DFT results

1. Mn6GaGe (P-6m2, No. 187): MACE-MPA-0 (machine-learned potential) average volume per atom 12.2 Å³ per atom
2. Zr2OsSi2 (C2/m, No. 12): DFT-HSE06 average volume per atom 16.9 Å³ per atom
3. Cs2Te5 (C2/m, No. 12): DFT-PBEsol average volume per atom 40.0 Å³ per atom
4. AgAl2S3I (Cm, No. 8): DFT-r2SCAN average volume per atom 24.6 Å³ per atom
5. Fe2Ni9Ge (P4/mmm, No. 123): MACE-MPA-0 (machine-learned potential) average volume per atom 11.3 Å³ per atom
6. Mg4Hg2STe5 (P3m1), at 2 GPa: DFT-HSE06 average volume per atom 24.7 Å³ per atom
7. K2TiBr4I2 (C2/m), at 3 GPa: DFT-PBEsol average volume per atom 28.7 Å³ per atom
8. SrSb4 (P21/c): DFT-r2SCAN average volume per atom 40.0 Å³ per atom
9. CaMn2P2 (I4/mmm, No. 139), +1% biaxial strain in the (001) plane: DFT-PBEsol average volume per atom 14.5 Å³ per atom
10. C7H3IN4 (P21), at 4.5 GPa: r²SCAN+D3(BJ) average volume per atom 10.8 Å³ per atom; vs observed: C7H3IN4 (P21) at ambient pressure: volume 13.22 Å³/atom (100 K, diffraction)
11. CdPb4Se3Te2 (Cm): MACE-MPA-0 (machine-learned potential) average volume per atom 30.9 Å³ per atom
12. Zr2Ti4GeAs2 (Amm2, No. 38), at 4.5 GPa: DFT-r2SCAN average volume per atom 17.2 Å³ per atom